tetragonal AuIn2 (I4/mcm, No. 140) by HSE06 → calculated band gap 0.00 eV; vs expt.: AuIn2 (Fm-3m): band gap 0 eV (a metal, no gap)